[r2SCAN+U] NiNa3O3 [P-1]: electrons per atom (filled shells, Ni 3d) = 8.0, band centre from the valence band top (filled shells, Ni 3d) = -3.92 eV, electrons per atom (filled shells, O 2p) = 5.2, band centre from the valence band top (filled shells, O 2p) = -1.81 eV
[r2SCAN] PdAuAl [P-62m]: volume = 15.4 Å³/atom
[r2SCAN] ordered BaGa1.5Al2.5 [Ibam]: permittivity at 633 nm (ε1) = 8.1, permittivity at 633 nm (ε2) = 31
[r2SCAN] Y3LaB24 [Cmmm]: electrons per atom (filled shells, La 5d) = 1.6, band centre from the Fermi level (filled shells, La 5d) = -5.27 eV, electrons per atom (filled shells, La 4f) = 0.3, band centre from the Fermi level (filled shells, La 4f) = -2.60 eV, electrons per atom (filled shells, Y 4d) = 1.6, band centre from the Fermi level (filled shells, Y 4d) = -4.44 eV
[r2SCAN] Pa2ThO7 [R-3m]: mean Bader charge (Th) = 2.77 e, mean Bader charge (Pa) = 3.01 e, mean Bader charge (O) = -1.26 e
[r2SCAN+rVV10] Bi2TeSe2 [Immm]: volume = 33.4 Å³/atom; vs experiment: Bi2TeSe2 (R-3m): volume 29.43 Å³/atom (diffraction)
[r2SCAN+rVV10] MgSrSb2 [Pnma]: interband ε2 (0.5 eV) = 15, interband ε2 (0.75 eV) = 18, interband ε2 (1 eV) = 14, interband ε2 (1.25 eV) = 12, interband ε2 (1.5 eV) = 15, interband ε2 (2 eV) = 7.8
[r2SCAN] Au12Ag3Sb [P4/mmm]: calculated band gap with spin-orbit coupling = 0.00 eV